First-principles data

formula; symmetry; case; functional; remark; result; observed
monoclinic tungsten diphosphide; -; Se_P (8-fold site), site fraction 1/24; r2SCAN meta-GGA; -; density of states within about 0.4 eV of the Fermi level 0.298 states/eV per atom; -
Se; P3121; Bi substituting for Se, 1 in 27; PBE+D3(BJ); -; "lattice constant a 4.067 Å; lattice constant c 5.152 Å; mean distance from the doped site to its 2 nearest neighbours 2.750 Å; change in volume per atom 0.664 %"; -
NaLiN₂O₆; R3̄; -; rSCAN; doubtful: it includes the strain energy of another functional's geometry; formation energy -1.01 eV/atom; -
Nowotny–Juza lithium zinc phosphide; -; -; DFT (PBE); -; static dielectric constant 16.2; static permittivity 9.6 (zincblende)
InGaPSb; R3m; -; SevenNet-l3i5 (machine-learned potential); -; formation energy -0.11 eV/atom; -
(112̄0) CdZnSeTe surface; R3m; t_film = 6.4 Å; optB88-vdW; -; surface energy 0.42 J/m2; -
(0001) beta-silicon nitride surface; P6₃/m; t_film = 7.3 Å; PBE+D3(BJ); -; electron affinity 3.95 eV; Si3N4 (amorphous): electron affinity 2.1 eV
InGa2P3; Imm2; -; HSE06@PBE; -; calculated band gap 2.10 eV; -
Mg₂Fe₂Cl₂I₅Br; -; free-standing 2D crystal; HSE06 hybrid DFT; -; largest spin moment on one atom 3.617 μB; -
3R-MoSSe; -; -; HSE06 hybrid DFT; -; calculated smallest direct gap 2.151 eV; -
Ge₃Sb₂Se₃Te₃; Cm; V_Te× (next to 2 Ge and 3 Sb), 33-atom supercell; DFT-LDA; -; "calculated widest gap near the Fermi level 0.218 eV; calculated gap between filled and empty levels 0.000 eV"; -
(010) ordered Sn₀.₅Si₀.₅O₂ surface; Cmmm; t_film = 13.0 Å; DFT-LDA; -; ionization potential 7.80 eV; -
C54-titanium disilicide; -; W_Ti, site fraction 1/12; RPBE; doubtful: it includes the strain energy of another functional's geometry; substitution energy 0.57 eV; -
WC-type molybdenum mononitride; -; -; DFT-LDA; -; "density of states within about 0.2 eV of the Fermi level 0.533 states/eV per atom; mean Fermi velocity 6.379 10⁵ m/s"; -
MgCd₃Zn₄O₈; P3m1; V_O× (next to 3 Cd and 1 Zn), 32-atom supercell; HSE06@PBE; -; "calculated widest gap near the Fermi level 1.520 eV; calculated gap between filled and empty levels 1.520 eV"; -
CuAu-type In₀.₅Ga₀.₅P; -; -; r²SCANh; -; "calculated widest gap near the Fermi level 1.933 eV; calculated gap between filled and empty levels 1.933 eV"; In0.5Ga0.5P (alloy, F-43m): band gap 1.9 eV (295 K)
(100) InGaTe₅ surface; I4̄; t_film = 11.9 Å; DFT (PBE); -; ionization potential 4.81 eV; -
(112̄0) Cd₂Hg₂SeTe₃ surface; R3m; t_film = 4.6 Å; DFT (PBE); -; ionization potential 5.31 eV; -
Ga2AlSbAs2; C2; -; DFT (PBEsol); -; "density 4.923 g/cm³; mean distance to the nearest neighbour 2.490 Å; lattice constant a 5.828 Å; lattice constant b 17.41 Å; lattice constant c 5.825 Å; β of the conventional cell 90.02 °"; -
niobium carbide; -; film with its surfaces parallel to the (001) planes, thickness ≈ 11 Å, Ta substituted for the outermost Nb; MS2; -; work function 3.69 eV; -
zinc metastannate; -; film with its surfaces parallel to the (001) planes, thickness ≈ 12 Å, S substituted for the outermost O; DFT (PBE); -; calculated smallest direct gap 0.392 eV; -
ZrSn₃Se₈; P3̄m1; free-standing 2D crystal, thickness 1 layer; DFT-LDA; doubtful: the gap is so narrow that the bands may be crossed or inverted; calculated band gap 0.09 eV; -
(101̄0) rubidium hexafluorostannate surface; P3̄m1; t_film = 16.1 Å; DFT (PBE); -; electron affinity 2.28 eV; -
(111) fluorite-type cobalt disilicide surface; Fm3̄m; t_film = 12.3 Å; PW91; doubtful: it includes the strain energy of another functional's geometry; surface energy 1.47 J/m2; -